| crystal | symmetry | case | method | result | experimental value |
|---|---|---|---|---|---|
| CdSnSe2 | Pnma | - | DD-r2SCANH with spin-orbit coupling | DD-r2SCANH minimum direct gap minus fundamental gap 0.03 eV | - |
| scheelite CaWO4 | - | - | SCAN | mean atomic volume 13 Å³ per atom | volume = 13.03 Å³/atom (diffraction) |
| MnFe3Al | P21/c | - | r2SCAN | mean atomic volume 13 Å³ per atom | - |
| YAl2Si2 | P-3m1 | (01-12) surface | r2SCAN | workfunction 4.3 eV | - |
| InHf2NS2 | R-3m | - | r2SCAN | total magnetic moment per atom 0.0 μB/atom | - |
| Sc2SbS | Pnma | (210) surface | r2SCAN | workfunction 3.5 eV | - |
| Cs2SiP2 | Ibam | - | r2SCAN+rVV10 | formation enthalpy -0.6 eV per atom | - |
| PbO | Aem2 | - | r2SCAN+rVV10 | formation enthalpy -1.2 eV per atom | PbO (phase not stated): formation enthalpy = -217.86 kJ/mol (298 K) |
| NbMoFeCoSi2 | Pmn21 | - | r2SCAN | highest magnetic moment on any atom 1.82 μ_B; magnetization 0.00 T; absolute spin polarisation at the Fermi level 0.00 % | - |
| Lu2Zr2O7 | C2/m | - | HSE06 | calculated direct band gap 5.94 eV | - |
| CaSnO3 | R-3 | - | HSE06 | calculated direct band gap 5.08 eV; calculated fundamental gap including spin–orbit effects 4.80 eV | band gap = 4.4 eV (powder, optical absorption) |
| Ti4Co7Ge | P-3m1 | - | r2SCAN | formation enthalpy -0.3 eV per atom | - |
| Zr4W5Mo3 | R-3m | (10-11) surface | r2SCAN | E_surf 3.0 J/m2 | - |
| TiTaAl2 | I4/mmm | (213) surface | r2SCAN | workfunction 4.1 eV | - |
| Ti2WO7 | C2/m | - | r2SCAN | total magnetic moment per atom 0.0 μB/atom | - |
| trilayer nickelate La4Ni3O8 | - | - | r2SCAN+U | crystal density 6.87 g/cm^3; E_compound − E_competing phases 122 meV per atom | - |
| Nb2Mo2O11 | P21212 | - | r2SCAN | mean atomic volume 14 Å³ per atom | - |
| FeB-type MnB | - | (210) surface | r2SCAN | O adsorption energy (r2SCAN) -1.01 eV | - |
| Cr4ZrN5 | I4/m | - | r2SCAN | highest magnetic moment on any atom 2.38 μ_B; magnetization 0.00 T; absolute spin polarisation at the Fermi level 0.00 %; energy change from FM to the most stable non-FM ordering -45 meV per magnetic atom | - |
| Hf2Ru5Ga2 | P3m1 | (10-10) surface | r2SCAN | E_surf 2.4 J/m2 | - |
| YB2C2 | Pbam | - | r2SCAN | total magnetic moment per atom 0.0 μB/atom | - |
| Ag2HfO3 | P63/mcm | (11-22) surface | r2SCAN | E_surf 0.8 J/m2 | - |
| HgZn3O4 | Pmn21 | - | r2SCAN | crystal density 7.33 g/cm^3; E_compound − E_competing phases 54 meV per atom; E_coh 3.30 eV per atom | - |
| Cs3Ta2As4O12Cl | P-1 | - | HSE06 | calculated direct band gap 4.52 eV; calculated fundamental gap including spin–orbit effects 4.44 eV | - |
| Zr5Mo2Ge2C6 | P63/mmc | (0001) surface | LDA | workfunction 5.6 eV | - |
| Cu6SnO8 | Fm-3m | - | r2SCAN+U+rVV10 | calculated direct band gap 1.28 eV | - |
| Al2O2(TeO3) | P-1 | - | DD-RSH-CAM with spin-orbit coupling | calculated bandgap 5.4 eV | - |
| AgIn26As26I | R3m | - | PBEsol | total magnetic moment per atom 0.0 μB/atom | - |
| EuCo2B2 | I4/mmm | - | r2SCAN | highest magnetic moment on any atom 6.67 μ_B; magnetization 0.00 T; absolute spin polarisation at the Fermi level 0.00 %; energy change from FM to the most stable non-FM ordering -5 meV per magnetic atom | - |
| Sn3Se4S | C2/m | - | r2SCAN+rVV10 | crystal density 4.62 g/cm^3; E_compound − E_competing phases 72 meV per atom; E_coh 3.40 eV per atom; density of states at the Fermi level 0.25 per eV per atom | - |
| Ti7Pt2C6 | P-3m1 | - | r2SCAN | calculated bandgap 0.0 eV | - |
| Na2HgCl4 | Fd-3m | - | DD-r2SCANH with spin-orbit coupling | DD-r2SCANH minimum direct gap minus fundamental gap 0.00 eV | - |